DFT-r2SCAN gives Cr$_{2}$Fe$_{2}$KSe$_{5}$ [R3m, #160] a volume of 20.2 Å³ per atom. r²SCAN+U gives MnCs$_{2}$O$_{4}$ [P-1, #2] a volume of 21.4 Å³ per atom. Measurements on MnCs2O4 (Pnma) find a volume of 20.99 Å³/atom (diffraction). DFT-r2SCAN gives NaSiH$_{3}$ [Pnma, #62] a volume of 12.7 Å³ per atom. r²SCAN+U gives FeOCl [Pmn2$_{1}$, #31] a volume of 19.3 Å³ per atom. In experiments on FeOCl (Pmmn), the volume is 16.47 Å³/atom (diffraction). DFT-r2SCAN predicts that K3InP2 [Ibam] has a volume of 31.6 Å³ per atom. DFT-r2SCAN predicts that NiHfScC$_{3}$ [P4/nmm, #129] has a volume of 10.9 Å³ per atom. HSE06+D3 gives Pt$_{3}$S$_{2}$Br$_{2}$ [Immm, #71] a volume of 20.9 Å³ per atom. DFT-r2SCAN predicts that GaCu$_{2}$BS$_{4}$ [I-42m, #121] has a volume of 16.2 Å³ per atom.